First-principles data

Within revTPSS, Co$_2$GaGe (No. 225) is found to have a formation energy from the elements of -0.30 eV per atom.

Cl2 F2 In1 Rb1 (P4/mmm, No. 123) was studied in TM, where its formation energy from the elements equals -2.18 eV per atom.

Within HSE06 hybrid DFT, Ga$_3$AlBP$_5$ (No. 160) (remark: doubtful: it includes the strain energy of another functional's geometry) is found to have a formation energy from the elements of -0.38 eV per atom.

Within PET-MAD-S 1.6 (machine-learned potential), Hg$_2$Be$_4$S$_3$Se$_3$ (No. 156) is found to have a formation energy from the elements of -0.70 eV per atom.

FeGa$_2$S$_4$ (No. 111) was studied in optB88-vdW (remark: not the ground state; doubtful: it includes the strain energy of another functional's geometry), where its formation energy from the elements equals -0.70 eV per atom.

Na$_2$AcYS$_4$ (No. 10) was studied in DFT (PBEsol), where its formation energy from the elements equals -1.84 eV per atom.

Within DFT-LDA, Ca$_2$CuAuZn$_4$Sn$_2$ (No. 38) (remark: doubtful: it includes the strain energy of another functional's geometry) is found to have a formation energy from the elements of -0.36 eV per atom.

Within DFT-LDA, PtAgCu (No. 156) is found to have a formation energy from the elements of -0.04 eV per atom.

KAgGa$_2$S$_4$ (No. 121) was studied in mBEEF, where its formation energy from the elements equals -0.76 eV per atom.

Within DFT (PBEsol), YAgSeS (P3m1) (3 + 3 superlattice) is found to have a formation energy from the elements of -1.28 eV per atom.

L12 VPd$_3$ was studied in SevenNet-l3i5 (machine-learned potential), where its formation energy from the elements equals -0.23 eV per atom.

Within DFT (PBEsol), Au$_2$PdIn (No. 139) is found to have a formation energy from the elements of -0.28 eV per atom.

La$_2$O (No. 123) was studied in SevenNet-0 (machine-learned potential), where its formation energy from the elements equals -1.88 eV per atom.

HfZr$_2$Ti$_3$Nb$_3$Ga$_3$ (No. 35) was studied in HSE06 hybrid DFT, where its formation energy from the elements equals -0.26 eV per atom.

In the lab, InSe (R3m) shows a formation enthalpy of -118 kJ/mol (rhombohedral, 298 K). 3R-InSe was studied in DFT-LDA, where its formation energy from the elements equals -0.48 eV per atom.

Na$_3$ScCl$_6$ (No. 148) was studied in DFT-LDA, where its formation energy from the elements equals -2.16 eV per atom.

Within RPA@r²SCAN, Cd3HgO4 (Pm-3m) is found to have a formation energy from the elements of -1.00 eV per atom.

Ca$_2$SnO$_4$ (No. 55) was studied in vdW-DF-cx, where its formation energy from the elements equals -2.82 eV per atom.

In experiments on SiS2 (Ibam), the formation enthalpy is -250 kJ/mol, or -0.88 eV/atom (298 K, thermochemical tables). SiS2 (Fdd2) was studied in DFT (PBEsol), where its formation energy from the elements equals -0.68 eV per atom.

Within PET-MAD-S 1.6 (machine-learned potential), Zr2Ir (I4/mcm) is found to have a formation energy from the elements of -0.73 eV per atom.

CoPt$_2$ (No. 71) was studied in HSE06 hybrid DFT, where its formation energy from the elements equals -0.37 eV per atom.

Within DFT (PBEsol), TaIr (No. 65) is found to have a formation energy from the elements of -0.54 eV per atom.

Within DFT-LDA, AgGa$_3$As$_2$Se$_2$ (No. 115) is found to have a formation energy from the elements of -0.34 eV per atom.

BaHfS$_3$ (No. 65) was studied in r²SCAN+SOC, where its formation energy from the elements equals -2.11 eV per atom.